Calculated properties

SevenNet-0 (machine-learned potential) run on NbLi2SbO6 [#148] finished: elastic stiffness coefficient c44 = 98.43 GPa, Poisson's ratio (Voigt–Reuss–Hill average) = 0.233, longitudinal wave velocity of the polycrystalline aggregate = 6.976 km/s, v_t (polycrystal) = 4.114 km/s, Debye temperature Θ_D from the average sound velocity = 611.0 K
PET-MAD-S 1.6 (machine-learned potential) run on RbBrCl2 [#166] finished: elastic stiffness coefficient c44 = 6.21 GPa, Poisson's ratio (Voigt–Reuss–Hill average) = 0.293, longitudinal wave velocity of the polycrystalline aggregate = 2.627 km/s, v_t (polycrystal) = 1.421 km/s, Debye temperature Θ_D from the average sound velocity = 150.4 K
Stillinger-Weber (force field) run on Hg4ZnSe4Te [#119] finished: elastic stiffness coefficient c44 = 21.19 GPa, Poisson's ratio (Voigt–Reuss–Hill average) = 0.345, longitudinal wave velocity of the polycrystalline aggregate = 3.088 km/s, v_t (polycrystal) = 1.503 km/s, Debye temperature Θ_D from the average sound velocity = 165.7 K
PET-OMAD-S (machine-learned potential) run on alpha-cristobalite SiO2 finished: elastic stiffness coefficient c44 = 67.72 GPa, Poisson's ratio (Voigt–Reuss–Hill average) = -0.274, longitudinal wave velocity of the polycrystalline aggregate = 5.250 km/s, v_t (polycrystal) = 4.092 km/s, Debye temperature Θ_D from the average sound velocity = 528.6 K [measured: C44 67.2 GPa (single crystal, Brillouin scattering), Poisson's ratio -0.16 (α-cristobalite, average over directions), Debye temperature 475 K (cristobalite, low-temperature limit); SiO2 (P3121): transverse speed of sound 4.09 km/s (295 K, Voigt-Reuss-Hill average of measured elastic constants); SiO2 (α-quartz, P3121): longitudinal speed of sound 6.05 km/s (298 K)]
HISS run on InAlSc2 [#225] finished: elastic stiffness coefficient c44 = 80.83 GPa, Poisson's ratio (Voigt–Reuss–Hill average) = 0.309
SevenNet-l3i5 (machine-learned potential) run on Mo4TiNb2 [#160] finished: elastic stiffness coefficient c44 = 39.36 GPa, Poisson's ratio (Voigt–Reuss–Hill average) = 0.416, longitudinal wave velocity of the polycrystalline aggregate = 5.408 km/s, v_t (polycrystal) = 2.055 km/s, Debye temperature Θ_D from the average sound velocity = 272.4 K
SevenNet-l3i5 (machine-learned potential) run on Pd2LaGeSi [#107] finished: elastic stiffness coefficient c44 = 36.91 GPa, Poisson's ratio (Voigt–Reuss–Hill average) = 0.374, longitudinal wave velocity of the polycrystalline aggregate = 4.433 km/s, v_t (polycrystal) = 1.987 km/s, Debye temperature Θ_D from the average sound velocity = 249.4 K
MACE-MPA-0 (machine-learned potential) run on TaNbW6 [P4/mmm] finished: elastic stiffness coefficient c44 = 109.5 GPa, Poisson's ratio (Voigt–Reuss–Hill average) = 0.334, longitudinal wave velocity of the polycrystalline aggregate = 5.489 km/s, v_t (polycrystal) = 2.742 km/s, Debye temperature Θ_D from the average sound velocity = 359.6 K
PET-OMAD-S (machine-learned potential) run on InYO2S [#99] finished: elastic stiffness coefficient c44 = 19.75 GPa, Poisson's ratio (Voigt–Reuss–Hill average) = 0.327, longitudinal wave velocity of the polycrystalline aggregate = 5.274 km/s, v_t (polycrystal) = 2.671 km/s, Debye temperature Θ_D from the average sound velocity = 343.7 K
PET-OMat-S (machine-learned potential) run on PbGaHf4As6 [#121] finished: elastic stiffness coefficient c44 = 30.12 GPa, Poisson's ratio (Voigt–Reuss–Hill average) = 0.299, longitudinal wave velocity of the polycrystalline aggregate = 4.078 km/s, v_t (polycrystal) = 2.184 km/s, Debye temperature Θ_D from the average sound velocity = 267.5 K
PET-OMat-S (machine-learned potential) run on ZnAlBiTe [R3m] finished: elastic stiffness coefficient c44 = 21.96 GPa, Poisson's ratio (Voigt–Reuss–Hill average) = 0.251, longitudinal wave velocity of the polycrystalline aggregate = 3.582 km/s, v_t (polycrystal) = 2.066 km/s, Debye temperature Θ_D from the average sound velocity = 215.7 K
GFN1-xTB (tight binding) run on Ga6InP7 [#119] finished: elastic stiffness coefficient c44 = 47.93 GPa, Poisson's ratio (Voigt–Reuss–Hill average) = 0.275, empirical Vickers hardness estimate = 5.695 GPa, longitudinal wave velocity of the polycrystalline aggregate = 5.580 km/s, v_t (polycrystal) = 3.111 km/s, Debye temperature Θ_D from the average sound velocity = 363.5 K
MACE-MPA-0 (machine-learned potential) run on TaW4N5 [#187] finished: elastic stiffness coefficient c44 = 154.0 GPa, Poisson's ratio (Voigt–Reuss–Hill average) = 0.323, longitudinal wave velocity of the polycrystalline aggregate = 6.443 km/s, v_t (polycrystal) = 3.291 km/s, Debye temperature Θ_D from the average sound velocity = 508.5 K
MACE-MPA-0 (machine-learned potential) run on V3TaGe2C2 [#156] finished: elastic stiffness coefficient c44 = 115.3 GPa, Poisson's ratio (Voigt–Reuss–Hill average) = 0.276, longitudinal wave velocity of the polycrystalline aggregate = 6.250 km/s, v_t (polycrystal) = 3.478 km/s, Debye temperature Θ_D from the average sound velocity = 497.6 K
PET-OMat-S (machine-learned potential) run on Al3GaAs2Sb2 [#156] finished: elastic stiffness coefficient c44 = 26.06 GPa, Poisson's ratio (Voigt–Reuss–Hill average) = 0.256, empirical Vickers hardness estimate = 4.688 GPa, longitudinal wave velocity of the polycrystalline aggregate = 4.750 km/s, v_t (polycrystal) = 2.720 km/s, Debye temperature Θ_D from the average sound velocity = 300.2 K
PET-OMAD-S+D3(BJ) (machine-learned potential) run on TiAsPS6 [#146] finished: elastic stiffness coefficient c44 = 17.82 GPa, highest Gamma-point phonon wavenumber of the calculated cell = 556.3 cm^-1, enthalpy of mixing ΔH_mix from the R3 end members TiP2S6 and TiAs2S6 = 3.435 meV per atom, Poisson's ratio (Voigt–Reuss–Hill average) = 0.125
SevenNet-0 (machine-learned potential) run on Fe2YMg2 [#139] finished: elastic stiffness coefficient c44 = 3.88 GPa, Poisson's ratio (Voigt–Reuss–Hill average) = 0.432
GFN1-xTB (tight binding) run on Cu8Ag [I4/mmm] finished: elastic stiffness coefficient c44 = 25.88 GPa, Poisson's ratio (Voigt–Reuss–Hill average) = 0.381, longitudinal wave velocity of the polycrystalline aggregate = 3.701 km/s, v_t (polycrystal) = 1.625 km/s, Debye temperature Θ_D from the average sound velocity = 224.0 K
MACE-MPA-0 (machine-learned potential) run on Pd2AuSbSn [#156] finished: elastic stiffness coefficient c44 = 3.05 GPa, Poisson's ratio (Voigt–Reuss–Hill average) = 0.460
SevenNet-0 (machine-learned potential) run on AgScSe2 [#156] finished: elastic stiffness coefficient c44 = 5.74 GPa, Poisson's ratio (Voigt–Reuss–Hill average) = 0.400, longitudinal wave velocity of the polycrystalline aggregate = 3.585 km/s, v_t (polycrystal) = 1.462 km/s, Debye temperature Θ_D from the average sound velocity = 170.0 K
SevenNet-l3i5 (machine-learned potential) run on ScHfIr2 [P4/mmm] finished: elastic stiffness coefficient c44 = 44.38 GPa, Poisson's ratio (Voigt–Reuss–Hill average) = 0.428
MACE-MPA-0 (machine-learned potential) run on Ni2PdGe4 [#166] finished: elastic stiffness coefficient c44 = 53.38 GPa, Poisson's ratio (Voigt–Reuss–Hill average) = 0.345, longitudinal wave velocity of the polycrystalline aggregate = 4.659 km/s, v_t (polycrystal) = 2.267 km/s, Debye temperature Θ_D from the average sound velocity = 302.9 K
PET-OMat-S (machine-learned potential) run on Lu2TeSeH2 [#187], superlattice period 1 + 1 finished: elastic stiffness coefficient c44 = 61.75 GPa, Poisson's ratio (Voigt–Reuss–Hill average) = 0.195, longitudinal wave velocity of the polycrystalline aggregate = 3.966 km/s, v_t (polycrystal) = 2.440 km/s, Debye temperature Θ_D from the average sound velocity = 311.8 K
PET-OMat-S (machine-learned potential) run on CoAl4 [R-3m] finished: elastic stiffness coefficient c44 = 34.01 GPa, Poisson's ratio (Voigt–Reuss–Hill average) = 0.335, longitudinal wave velocity of the polycrystalline aggregate = 6.295 km/s, v_t (polycrystal) = 3.133 km/s, Debye temperature Θ_D from the average sound velocity = 426.8 K